Zn₆P₃Br₂Cl (P31m); PET-OMat-S+D3(BJ) (machine-learned potential); enthalpy of formation: -0.4 eV/atom
Hf₂CSi (Pmc2₁); optB88-vdW (remark: doubtful: it includes the strain energy of another functional's geometry); enthalpy of formation: -0.4 eV/atom
MoCrS₂Se₂ (P3m1); MACE-MPA-0+D3(BJ) (machine-learned potential); enthalpy of formation: -0.7 eV/atom
ordered GeS₀.₅Se₀.₅ (Pmc2₁), ultrathin sheet, thickness 1 layer; MACE-MPA-0 (machine-learned potential) (remark: doubtful: it includes the strain energy of another functional's geometry); enthalpy of formation: -0.2 eV/atom
Nb₃V₃As₂ (R32); PET-OMAD-S (machine-learned potential); enthalpy of formation: -0.4 eV/atom
Hf₅ScFeSb₂ (Amm2); DFT (PBEsol); enthalpy of formation: -0.5 eV/atom
BiSb₃Te₆ (Pm); DFT (LDA) (remark: doubtful: it includes the strain energy of another functional's geometry); enthalpy of formation: -0.1 eV/atom
Cu2WS2Se2 (Fmm2); DFT (LDA) (remark: doubtful: it includes the strain energy of another functional's geometry); enthalpy of formation: -0.4 eV/atom
ordered Cd₀.₂₅Mg₀.₇₅Se₀.₂₅Te₀.₂₅S₀.₅ (Pmm2); DFT (PBEsol); enthalpy of formation: -1.0 eV/atom
Bi₂Se₂S (P2/m); PBE+D3(BJ); enthalpy of formation: -0.4 eV/atom
SnGeBiSb₃Se₈, ultrathin sheet; DFT (PBEsol); enthalpy of formation: -0.3 eV/atom
CdTiBr₃Cl₃, ultrathin sheet; DFT (r2SCAN) (remark: doubtful: it includes the strain energy of another functional's geometry); enthalpy of formation: -1.5 eV/atom
ordered In₀.₅Ga₀.₅Sb₀.₂₅As₀.₇₅ (Pm); PET-MAD-S 1.6 (machine-learned potential); enthalpy of formation: -0.3 eV/atom
ordered Sn₀.₅Si₀.₅O₂ (P4̄2₁m); MACE-MPA-0+D3(BJ) (machine-learned potential); enthalpy of formation: -2.3 eV/atom
MnFe₂ (Fmmm); DFT (PBE) (remark: doubtful: it includes the strain energy of another functional's geometry); enthalpy of formation: 0.1 eV/atom
ordered In₀.₅Ga₀.₅As (Cm); DFT (PBEsol); enthalpy of formation: -0.2 eV/atom
α-CTa₂; DFT (PBEsol); enthalpy of formation: -0.7 eV/atom; vs experiment: formation enthalpy = -51 kcal/mol (298 K)
In₂Te₂S (Cm); DFT (LDA); enthalpy of formation: -0.3 eV/atom
ZrSnS2Se2 (Pm), sheet, 1 layer; MACE-MPA-0 (machine-learned potential) (remark: doubtful: it includes the strain energy of another functional's geometry); enthalpy of formation: -0.8 eV/atom
PdCu₇ (Pmmm); DFT (PBEsol) (remark: doubtful: it includes the strain energy of another functional's geometry); enthalpy of formation: 0.0 eV/atom
FePt₂Ni (Pmmm); optB88-vdW (remark: doubtful: it includes the strain energy of another functional's geometry); enthalpy of formation: -0.2 eV/atom
wurtzite cadmium telluride (P6₃mc); DFT (LDA); enthalpy of formation: -0.4 eV/atom; vs experiment: CdTe (F-43m): formation enthalpy = -101 kJ/mol (at 298 K, by metal solution calorimetry)
Ti₃Nb₃Al₂C₄ (P3̄m1); DFT (PBEsol) (remark: doubtful: it includes the strain energy of another functional's geometry); enthalpy of formation: -0.7 eV/atom
ordered W₀.₅Mo₀.₅Te₀.₇₅S₀.₂₅Se (Pm); r²SCAN+D3(BJ); enthalpy of formation: -0.5 eV/atom